- zirconium niobium nitride ZrNbN2 (space group P-6m2), -1% (0001) biaxial strain: DFT (r2SCAN) density of states within about 0.2 eV of the Fermi level 0.354 states/eV per atom, mean Fermi velocity 4.301 10⁵ m/s, energy relative to the unstrained cell 4.781 meV/atom, mean in-plane stress, positive in tension -6.666 GPa
- In4Se3S (space group Pm): PBEsol+D3(BJ) (remark: doubtful: the gap is so narrow that the bands may be inverted) hole mass (harmonic mean over directions) 0.100 m_e
- CaTiO2S (space group P4/mmm): GW (G₀W₀@PBEsol) computed band gap 2.0 eV
- Ga6Al2TeSe7 (space group P3m1): PBE+D3(BJ) computed band gap 0.5 eV
- scacchite (MnCl2) (space group R-3m): hybrid DFT (HSE06) (remark: not the ground state) net magnetic moment 1.7 μB/atom
- hcp nickel: DFT (LDA) (remark: doubtful) mean Fermi velocity 1.903 10⁵ m/s
- Al2AsSb (space group R3m), (11-20) biaxial strain, ε∥ = +2%, ε⊥ = 0: CHGNet 0.3.0 (machine-learned potential) lowest optical phonon at the zone centre (negative if imaginary) 36.89 cm⁻¹
- magnesium zinc oxide MgZn2O3 (space group P3m1), +1.5% (0001) biaxial strain: vdW-DF-C09 hole mass (harmonic mean over directions) 0.824 m_e
- W2TaSi6 (space group C2/m): LAK density of states within about 0.2 eV of the Fermi level 0.231 states/eV per atom
- hexagonal gadolinium oxide (space group P-3m1), +1% (0001) biaxial strain: hybrid DFT (HSE06) (remark: doubtful: the k-points may have missed a band edge, or a crossing of bands) computed band gap 5.5 eV; vs expt.: unstrained Gd2O3 (bixbyite, Ia-3): band gap 5.3 eV
- 2H-indium arsenide: PET-OMat-S (machine-learned potential) volume 30 Å³/atom; vs expt.: InAs (F-43m): volume 27.79 Å³/atom (diffraction)
- manganese diselenide (MnSe2) (space group Pa-3), +1% (001) biaxial strain: DFT-PBEsol (remark: not the ground state) density 7.147 g/cm³, mean distance to the nearest neighbour 2.401 Å, shortest distance from Se to its first shell of neighbours 2.401 Å, longest distance from Se to its first shell of neighbours 2.579 Å, strain normal to the (001) plane -0.323 %
- CoNi3Ge2Si2 (space group Pm): DFT (LDA) density of states within about 0.2 eV of the Fermi level 0.299 states/eV per atom
- HfZrTiSiO8 (space group I-4m2), -1% (110) biaxial strain: DFT-PBE volume 12 Å³/atom
- Pt-Cu compound Pt7Cu3 (space group C2): DFT-PBE mean distance from the Pt site to its 12 nearest neighbours 2.760 Å
- Al4P2AsSb (space group Pmm2): DFT-PBEsol volume 23 Å³/atom
- lanthanum chromium carbide LaCr12C6 (space group R-3m): DFT-PBE net magnetic moment 0.0 μB/atom
- mercury zinc sulfide HgZnS2 (space group P3m1): SevenNet-0 (machine-learned potential) bulk modulus 53 GPa
- vanadium tungsten nitride V2W3N5 (space group P-6m2): vdW-DF-cx density of states within about 0.2 eV of the Fermi level 0.372 states/eV per atom
- ScGa2Sb3Te9, sheet: DFT (LDA) formation energy -0.3 eV/atom
- Cu2Bi2AsNCl2 (space group R3m), at 1.5 GPa: rVV10 density of states within about 0.2 eV of the Fermi level 0.538 states/eV per atom
- magnesium zinc oxide MgZnO2 (space group Cmmm), +1.6% (001) biaxial strain: PBE+D3 (remark: without LO-TO splitting) highest zone-center phonon frequency 588 cm-1
- yttrium lutetium oxide YLuO3 (space group R-3c): DFT (r2SCAN) (remark: doubtful: it includes the strain energy of another functional's geometry) formation energy -3.8 eV/atom
- In6P5As (space group P3m1): DFT-PBE formation energy -0.2 eV/atom